DFT-PBE predicts that Al₂NP (No. 115) ((110) biaxial strain, ε = +2.4%) has a lattice constant a of 3.506 Å, a lattice constant c of 5.033 Å, a density of 2.658 g/cm³, a mean distance to the nearest neighbour of 2.093 Å, a shortest distance from N to its first shell of neighbours of 2.017 Å and a longest distance from N to its first shell of neighbours of 2.017 Å.
DFT-PBEsol predicts that Fe₅Ni₃ (No. 21) has a lattice constant a of 4.928 Å, a lattice constant b of 7.176 Å, a lattice constant c of 4.942 Å, a density of 8.653 g/cm³, a mean distance to the nearest neighbour of 2.450 Å and a shortest distance from Ni to its first shell of neighbours of 2.435 Å.
DFT-PBE predicts that Hf₄Si₅Ti₄ (No. 65) ((001) biaxial strain, ε = +1.5%) has a lattice constant a of 8.216 Å, a lattice constant b of 8.905 Å, a lattice constant c of 6.654 Å, a density of 7.135 g/cm³, a mean distance to the nearest neighbour of 2.643 Å and a shortest distance from Hf to its first shell of neighbours of 2.688 Å.
PBE+D3(BJ) gives Mo₂SSeTe₂ (No. 156) ((0001) biaxial strain, ε = -1.5%) a lattice constant a of 3.292 Å, a lattice constant c of 13.09 Å, a density of 7.543 g/cm³, a mean distance to the nearest neighbour of 2.573 Å, a shortest distance from Se to its first shell of neighbours of 2.539 Å and a longest distance from Se to its first shell of neighbours of 2.539 Å.
DFT-r2SCAN predicts that Na2MoO4 (Fd-3m) has a lattice constant a of 9.067 Å, a density of 3.670 g/cm³, a mean distance to the nearest neighbour of 1.947 Å, a shortest distance from Mo to its first shell of neighbours of 1.773 Å and a longest distance from Mo to its first shell of neighbours of 1.773 Å. In the lab, it shows a = 9.108 Å (298 K) and a density of 3.5 g/cm³.
PBE+U predicts that K2Ti7V2O19 (C2/m) has a lattice constant a of 12.65 Å, a lattice constant b of 3.836 Å, a lattice constant c of 15.73 Å and a β of the conventional cell of 104.4 °.
DFT-PBE gives N₇Ti₄Zr₃ (No. 160) (+3% strain applied along the [0001] axis) a lattice constant a of 3.093 Å, a lattice constant c of 54.93 Å, a density of 6.164 g/cm³, a mean distance to the nearest neighbour of 2.195 Å, a shortest distance from Zr to its first shell of neighbours of 2.275 Å and a longest distance from Zr to its first shell of neighbours of 2.285 Å.
DFT-r2SCAN predicts that LiAg3Pd2H4 (Amm2) (+1% uniaxial strain along [100]) has a lattice constant a of 4.614 Å, a lattice constant b of 4.570 Å, a lattice constant c of 10.68 Å, a density of 8.075 g/cm³, a mean distance to the nearest neighbour of 1.813 Å and a shortest distance from Pd to its first shell of neighbours of 1.677 Å.
DFT-PBE predicts that Cd4ZnTe5 (Imm2) (-4.5% biaxial strain in the (001) plane) has a lattice constant a of 4.403 Å, a lattice constant b of 22.06 Å, a lattice constant c of 6.889 Å, a density of 5.722 g/cm³, a mean distance to the nearest neighbour of 2.760 Å and a shortest distance from Cd to its first shell of neighbours of 2.821 Å.
DFT-PBEsol predicts that Hf₂N₂S (No. 194) ((0001) biaxial strain, ε = -3%) has a lattice constant a of 3.450 Å, a lattice constant c of 12.93 Å, a density of 10.39 g/cm³, a mean distance to the nearest neighbour of 2.189 Å, a shortest distance from S to its first shell of neighbours of 2.743 Å and a longest distance from S to its first shell of neighbours of 3.096 Å.
DFT-PBE predicts that O₉Pb₃Ti₂Zr (No. 35) has a lattice constant a of 5.568 Å, a lattice constant b of 16.71 Å, a density of 7.369 g/cm³, a mean distance to the nearest neighbour of 2.017 Å, a shortest distance from Zr to its first shell of neighbours of 1.946 Å and a longest distance from Zr to its first shell of neighbours of 2.103 Å.
DFT-PBEsol gives Al₃NiRu₂ (No. 65) a lattice constant a of 4.100 Å, a lattice constant b of 12.34 Å, a lattice constant c of 3.019 Å, a density of 7.435 g/cm³, a mean distance to the nearest neighbour of 2.520 Å and a shortest distance from Ru to its first shell of neighbours of 2.493 Å.